{"formula": "ordered Cd0.5Zn0.5Te", "sg": "P3m1, No. 156", "xc": "SevenNet-l3i5 (machine-learned potential)", "cell volume per atom [Å^3/atom]": 33.0}
{"formula": "HfZr2SiO8", "sg": "P-4m2", "xc": "LDA", "remark": "doubtful: it includes the strain energy of another functional's geometry", "enthalpy of formation [eV atom⁻¹]": -3.36}
{"formula": "ZrPtS4", "sg": "P2/c", "xc": "PBE+D3(BJ)", "ΔE relative to the P2/m configuration [meV atom⁻¹]": -10.41}
{"formula": "delta2-molybdenum mononitride", "xc": "LDA", "density of states N(E) averaged over approximately E_F ± 0.2 eV [states/eV per atom]": 0.465, "average Fermi velocity [10⁵ m/s]": 7.098}
{"formula": "Zr2Sn3Se10", "sg": "C2/m, No. 12", "case": "(100) plane strained biaxially by +1%", "xc": "LDA", "calculated E_gap [eV]": 0.00}
{"formula": "antifluorite lithium telluride", "sg": "Fm-3m, No. 225", "observed": "volume = 22.93 Å³/atom (diffraction)", "xc": "PBEsol", "cell volume per atom [Å^3/atom]": 22.3}
{"formula": "Ag2InGaSe4", "sg": "I-4, No. 82", "case": "(110) plane strained biaxially by -1.2%", "xc": "PBEsol", "strain energy [meV atom⁻¹]": 2.027, "average in-plane stress (σ_xx + σ_yy)/2 (tensile > 0) [GPa]": -0.999}
{"formula": "Al4NPAs2", "sg": "Cm, No. 8", "xc": "r2SCAN", "enthalpy of formation [eV atom⁻¹]": -0.69}
{"formula": "CoNiSi4", "sg": "P4/mmm, No. 123", "case": "(001) plane strained biaxially by -1.5%", "xc": "SevenNet-0 (machine-learned potential)", "cell volume per atom [Å^3/atom]": 13.0}
{"formula": "aluminum arsenide (AlAs)", "sg": "Pa-3, No. 205", "xc": "LDA", "remark": "doubtful: the gap is so narrow that the bands may be inverted", "directionally averaged hole effective mass (harmonic mean) [m₀]": 0.089}
{"formula": "ordered Ta0.5Nb0.5N", "sg": "P-6, No. 174", "xc": "LAK", "remark": "doubtful: it includes the strain energy of another functional's geometry", "enthalpy of formation [eV atom⁻¹]": -1.30}
{"formula": "orthorhombic cesium lead bromide", "xc": "SCAN", "remark": "doubtful: it includes the strain energy of another functional's geometry", "enthalpy of formation [eV atom⁻¹]": -1.56}
{"formula": "SrCaTi2O6", "sg": "Fm-3m, No. 225", "xc": "PBEsol", "polycrystalline shear modulus in the Voigt-Reuss-Hill approximation [GPa]": 114.3, "E_Hill [GPa]": 285.1, "elastic constant C11 [GPa]": 359.7, "elastic constant C12 [GPa]": 102.6, "elastic constant C44 [GPa]": 105.7}
{"formula": "Ti8N5", "sg": "P-4m2, No. 115", "xc": "AM05", "remark": "doubtful: it includes the strain energy of another functional's geometry", "enthalpy of formation [eV atom⁻¹]": -1.68}
{"formula": "LuTiO2S", "sg": "P4/mmm, No. 123", "case": "at the lattice parameters of PrTiO2S", "xc": "PBE", "density of states N(E) averaged over approximately E_F ± 0.2 eV [states/eV per atom]": 0.384}
{"formula": "Cu2GaAlSe4", "sg": "I-4, No. 82", "xc": "LAK", "calculated smallest direct gap [eV]": 1.142}